Computed values

When the gas-phase dissociative electron attachment e⁻ + Si(NMe2)(OMe)3 → Si(OMe)3⁻ + NMe2 is calculated with r2SCAN-D4//ωB97X-D3(BJ) (remark: not checked against measurements), the thermochemical onset at 0 K is 2.77 eV.

When the gas-phase reaction PMe2(SMe) → PMe2 + SMe is calculated with ωB97M-V//PBE0-D3(BJ) (remark: not checked against measurements), the bond dissociation enthalpy, ΔH_298 is 281.6 kJ/mol, the ΔG_rxn at 298 K and 1 bar is 233 kJ/mol, the ΔG_rxn at 500 K and 1 bar is 198 kJ/mol and the ΔG_rxn at 700 K and 1 bar is 164 kJ/mol.

When a shorted capacitor of tetragonal (P4mm) BaTiO3 (001) between Pt(001) electrodes (13 cation planes thick, ending in TiO2, fcc Pt strained to fit the film, abrupt single-domain model, at the interface that the polarization points toward) is calculated with r2SCAN+rVV10 (remark: not checked against measurements), the areal density of contacts between oxygen in the film and platinum in the electrode is 12.7 per nm², the d_min(O_film–Pt_electrode) is 2.14 angstrom, the average O(film)–Pt(electrode) bond length is 2.14 angstrom, the areal density of contacts between titanium in the film and platinum in the electrode is 25.4 per nm², the d_min(Ti_film–Pt_electrode) is 2.83 angstrom and the average Ti(film)–Pt(electrode) bond length is 2.83 angstrom.

When CoLaSi3 in I4mm, #107 (r2SCAN structure) is calculated with PBEsol, the ballistic conductance per unit area across the (001) plane is 0.360 ×10¹⁵ S/m², the ballistic conductance per unit area across the (100) plane is 0.422 ×10¹⁵ S/m², the ballistic conductance per unit area across the (110) plane is 0.437 ×10¹⁵ S/m², the ballistic conductance per unit area across the (101) plane is 0.428 ×10¹⁵ S/m² and the ballistic conductance per unit area across the (111) plane is 0.436 ×10¹⁵ S/m².

We ran r²SCAN on N_i in ScAl3 in Pm-3m, #221 and found that its relaxation volume in a 216-site supercell is 4.9 Å3, its shortest defect–Al distance is 2.02 angstrom and its Bader net charge of the nitrogen atom forming the defect is -2.69 e.

When the aqueous cleavage of the Si-N bond of Si(NHSiH3)3-NH2 (a cluster model of silicon nitride) by water (helped by acetic acid) (3 further explicit waters, etchant at 1 mol/L, associative path) is calculated with B3LYP-D4/C-PCM (remark: this method missed its lab check; ωB97M-V's Si-N barriers are far below those from measured etch rates), the increase in Gibbs energy at 25 °C across the pair of points setting the barrier in ωB97M-V is 54.6 kJ/mol.

We ran PBEsol on HSE06 geometries on Mg_Zr in monoclinic ZrO2 in P2_1/c, #14 (charge -1, spin 1/2, about C1 symmetry, nucleus: Zr with 7 O at 2.03 to 2.25 Å, 2.2 Å from the atom with the most spin) (remark: this charge is never the stable one; the isotropic part is numerically unsure by about 3 MHz; the isotropic part lacks core polarization) and found that its a_iso(⁹¹Zr) is 8.54 MHz.

We ran r²SCAN on H_i in HfC in Fm-3m, #225 (most stable site, H next to 1 C) (remark: rough, from a coarse k-mesh) and found that its relaxation volume is 2.7 Å3.

We ran r2SCAN+rVV10 on the reaction O-H* + SiH2(NEt2)2 → O-SiH2(NEt2)* + HNEt2 (first ligand exchange) on α-Al2O3(0001), hydroxylated, 15.3 bridging OH groups/nm² (1.37 nm² cell) (remark: this method missed its lab check on barriers) and found that its activation barrier relative to the adsorbed state is 0.62 eV, its saddle-point energy relative to the separated reactants is -0.17 eV, its reverse activation energy from the adsorbed products is 1.20 eV and its ΔE‡_overall, largest rise from any state to a subsequent one, desorption step included is 0.62 eV.

We ran PBEsol on Ge:Hf0.5Zr0.5O2, monoclinic P21/c, with Ge on 6.25% of cation sites and uncompensated V_O on 1.56% of O sites (stress-free, one quasi-random Hf15Zr15Ge2O63 cell) (remark: not checked against measurements) and found that its computed energy band gap (counting any defect levels) is 2.45 eV.

When TiBr3 adsorbed on the Al-terminated Al3Ti(110) surface is calculated with rev-vdW-DF2 (remark: the program warned about an electronic state), the change in zero-point vibrational energy (ZPVE) upon adsorption is 0.02 eV, the net Bader charge of the adsorbate is -0.94 e, the work function change upon adsorption at one adsorbate per 1.4 nm² is 0.27 eV and the maximum harmonic vibrational wavenumber of the adsorbate is 272 cm⁻¹.

When tetrakis(dimethylamido)zirconium adsorbed on a-Si3N4 with an areal density of 4.3 per nm² for NH2 and 4.3 per nm² for NH (1.16 nm² cell) is calculated with r2SCAN+rVV10 (remark: one patch of a glass that a learned potential made; the slab has a lower form), the nearest-neighbor distance from the molecule's Zr to surface N is 2.59 angstrom, the nearest-neighbor distance from the molecule's N to surface H is 2.09 angstrom and the q_Bader of the adsorbed molecule is 0.00 e.

When the etch step (*Si)SiH2F + HF(g) → *SiH + SiH2F2(g) (HF breaking the last Si-Si back bond) on Si(111), with one H on each top Si atom (1.15 nm² cell) is calculated with r2SCAN+rVV10, the silicon-fluorine distance in the transition-state geometry, for the bond that forms is 1.95 angstrom, the silicon-hydrogen distance in the transition-state geometry, for the bond that forms is 1.78 angstrom, the interatomic F-H distance in the activated complex (bond cleaved by the reaction) is 1.23 angstrom, the r‡(Si-Si), bond cleaved in the reaction is 2.63 angstrom and the lower bound on ν‡, the imaginary frequency at the saddle point is 988 cm⁻¹.

We ran PBEsol on NbIr in P4/mmm (remark: the lattice has imaginary phonons at 295 K in one or more functionals) and found that its unit cell dimension a is 2.8408 angstrom and its cell parameter along the c axis is 3.8559 angstrom. Experiment gives it a = 2.85, c = 3.861 Å (diffraction).

We ran rev-vdW-DF2 on the band of the N-H stretch of hydrogen-bonded NH bonded to three Al (one mode per cell) at the reacting site after the step N-H* + SiMe3(NMe2) → N-SiMe3* + HNMe2 on AlN(10-10) surface with each top-layer Al capped by one NH2 and each top-layer N by one H (0.9 nm² cell) (remark: the product may have lower forms) and found that its mean bond distance of the stretching bonds is 1.044 angstrom.

We ran PBEsol on r2SCAN geometries on dissolved Mo in Ta2N in P-31m (rich limits set by the pure elements or spontaneous vacancies, ignoring other compounds) (remark: not checked against measurements; a lower, disordered structure isn't counted; this route is in doubt) and found that its activation energy for interstitial diffusion at equilibrium under Ta-rich conditions, referenced to the most stable site is 8.14 eV and its activation energy for interstitial diffusion at equilibrium under N-rich conditions, referenced to the most stable site is 9.73 eV.